{"formula": "Ir2InPb", "sg": "P4/mmm", "case": "on the lattice of Ir2InGa", "xc": "MACE-MPA-0 (machine-learned potential)", "remark": "without LO-TO splitting", "highest optical phonon frequency at Γ [cm^-1]": 236}
{"formula": "HfZrNbN3", "sg": "P63mc", "xc": "PET-OMat-S (machine-learned potential)", "remark": "without LO-TO splitting", "highest optical phonon frequency at Γ [cm^-1]": 641}
{"formula": "La2NiGe3", "sg": "Pmm2", "xc": "HSE", "remark": "without LO-TO splitting", "highest optical phonon frequency at Γ [cm^-1]": 278}
{"formula": "ordered Ge0.25Si0.75", "sg": "I-42d", "case": "+3% [100] uniaxial strain, lateral dimensions fixed", "measured": "Ge0.25Si0.75 (diamond-type random alloy, Fd-3m): highest zone-centre phonon = 502 cm⁻¹ (film, 300 K, Raman scattering)", "xc": "GGA-PBEsol", "remark": "without LO-TO splitting", "highest optical phonon frequency at Γ [cm^-1]": 475}
{"formula": "PbSiC", "sg": "Imm2", "xc": "GGA-PBEsol", "remark": "doubtful: the k-mesh, or the interpolation on it, may be too coarse; without LO-TO splitting", "highest optical phonon frequency at Γ [cm^-1]": 668}
{"formula": "K2CdSnS4", "sg": "I-42m", "case": "pressurized to 6 GPa", "xc": "GGA-PBEsol", "remark": "without LO-TO splitting", "highest optical phonon frequency at Γ [cm^-1]": 369}
{"formula": "AgAlSe2", "sg": "P42/m", "xc": "r²SCAN", "remark": "without LO-TO splitting", "highest optical phonon frequency at Γ [cm^-1]": 437}
{"formula": "ZnCd2Se3", "sg": "P3m1", "case": "-3% [0001] uniaxial strain, lateral dimensions fixed", "xc": "GGA-PBEsol", "remark": "without LO-TO splitting", "highest optical phonon frequency at Γ [cm^-1]": 238}
{"formula": "Pt3Ag5", "sg": "R-3m", "xc": "GGA-PBEsol", "remark": "without LO-TO splitting", "highest optical phonon frequency at Γ [cm^-1]": 207}
{"formula": "CuAg", "sg": "P6/mmm", "xc": "r²SCAN", "remark": "without LO-TO splitting", "highest optical phonon frequency at Γ [cm^-1]": 248}
{"formula": "LaPdGa2Si", "sg": "Imm2", "xc": "PET-OMat-S (machine-learned potential)", "remark": "without LO-TO splitting", "highest optical phonon frequency at Γ [cm^-1]": 310}
{"formula": "Sc2S", "sg": "P4/nmm", "xc": "vdW-DF2", "remark": "without LO-TO splitting", "highest optical phonon frequency at Γ [cm^-1]": 314}
{"formula": "SnPbGe4", "sg": "Imm2", "xc": "HSE", "remark": "without LO-TO splitting", "highest optical phonon frequency at Γ [cm^-1]": 278}
{"formula": "KTaF6", "sg": "Fm-3m", "case": "using the TlTaF6 cell parameters", "xc": "GGA-PBEsol", "remark": "without LO-TO splitting", "highest optical phonon frequency at Γ [cm^-1]": 672}
{"formula": "CdBeSSe", "sg": "Pmn21", "case": "(001) biaxial strain, ε = +0.8%", "xc": "r²SCAN", "remark": "without LO-TO splitting", "highest optical phonon frequency at Γ [cm^-1]": 556}
{"formula": "BaPtGaSn2", "sg": "Imm2", "xc": "r²SCAN", "remark": "without LO-TO splitting", "highest optical phonon frequency at Γ [cm^-1]": 182}
{"formula": "KHI2", "sg": "I4/mcm", "case": "biaxially strained by +3% in the (001) plane, cell otherwise fixed", "xc": "PET-OMat-S (machine-learned potential)", "remark": "without LO-TO splitting", "highest optical phonon frequency at Γ [cm^-1]": 733}
{"formula": "PdAuAgCu", "sg": "P4mm", "xc": "PET-OMAD-S (machine-learned potential)", "remark": "without LO-TO splitting", "highest optical phonon frequency at Γ [cm^-1]": 217}
{"formula": "wurtzite MgTe", "case": "biaxially strained by +1.5% in the (0001) plane, cell otherwise fixed", "xc": "PET-OMAD-S+D3(BJ) (machine-learned potential)", "remark": "without LO-TO splitting", "highest optical phonon frequency at Γ [cm^-1]": 260}
{"formula": "InAl3P3As", "sg": "Pm", "xc": "GFN1-xTB (tight binding)", "remark": "without LO-TO splitting", "highest optical phonon frequency at Γ [cm^-1]": 396}
{"formula": "InCu", "sg": "P63/mmc", "xc": "HSE", "remark": "without LO-TO splitting", "highest optical phonon frequency at Γ [cm^-1]": 241}
{"formula": "FeCo3Pd2", "sg": "P2/m", "xc": "GGA-PBEsol", "remark": "without LO-TO splitting", "highest optical phonon frequency at Γ [cm^-1]": 282}
{"formula": "BaCo2Ge2", "sg": "I4/mmm", "case": "on the lattice of CaCo2Ge2", "xc": "GGA-PBEsol", "remark": "without LO-TO splitting", "highest optical phonon frequency at Γ [cm^-1]": 342}
{"formula": "Mg2CdZnSe4", "sg": "P-4m2", "case": "biaxially strained by +2% in the (110) plane, cell otherwise fixed", "xc": "GGA-PBEsol", "remark": "without LO-TO splitting", "highest optical phonon frequency at Γ [cm^-1]": 314}